DFT results

According to DFT-PBE, antiperovskite Fe3RhN in Pm-3m (-1% biaxial strain in the (001) plane) has a net magnetic moment μ of 1.80 μB per atom. Measurements on unstrained Fe3RhN (Pm-3m) find a net moment of 1.66 μB/atom (from the saturation magnetisation).